crystal; symmetry; case; method; remark; result; lab value
zinc blende ZnSe; F4̄3m, no. 216; -; HSE; of the electrons alone, at long wavelengths; "refractive index (RI) 2.46; refractive index anisotropy (Δn) 0.000"; refractive index = 2.4 (infrared)
B2 AuY; Pm3̄m, no. 221; -; r²SCAN; -; formation enthalpy -0.92 eV per atom; -
strontium yttrium niobate (Sr₂YNbO₆); P2₁/c, no. 14; -; PBE+D3; -; calculated Eg (direct) 3.43 eV; band gap = 3.9 eV (powder, diffuse reflectance)
bismuthinite (Bi2S3); Pnma; -; HSE; -; calculated Eg (direct) 2.11 eV; Bi2S3 (Pnma): smallest direct gap = 1.7 eV (electrodeposited film)
A-type praseodymium(III) oxide; P3̄m1, no. 164; at the r2SCAN geometry; G0W0@HSE06; 4f levels left out; calculated Eg (direct) 6.48 eV; -
alpha-molybdenum trioxide; -; -; r2SCAN0; -; calculated Eg (direct) 5.57 eV; MoO3 (orthorhombic alpha-MoO3, Pnma): smallest direct gap = 3.2 eV (nanostructure, diffuse reflectance spectroscopy)
rock salt rubidium fluoride; Fm3̄m, no. 225; -; r2SCAN+D3; of the electrons alone, at long wavelengths; "refractive index (RI) 1.43; refractive index anisotropy (Δn) 0.000"; refractive index = 1.397 (at 589 nm)
rock salt nickel oxide; -; -; GGA-PBEsol; -; mean atomic volume 8.7 Å3/atom; volume = 9.12 Å³/atom (diffraction)
β-HfB₂O₅; -; -; rev-vdW-DF2; -; "single-crystal elastic constant C33 440 GPa; single-crystal elastic constant C44 151 GPa; single-crystal elastic constant C66 132 GPa"; -
Ca2Fe2O5; Pnma; -; revPBE+D3; -; mean atomic volume 12.4 Å3/atom; volume = 12.38 Å³/atom (diffraction)
monazite neodymium phosphate; -; -; revPBE; -; bulk modulus B0 99 GPa; bulk modulus = 127 GPa (polycrystal)
barium disilicate (BaSi₂O₅); Pnma, no. 62; -; PBE0; -; high-frequency dielectric constant ε∞ 2.54; -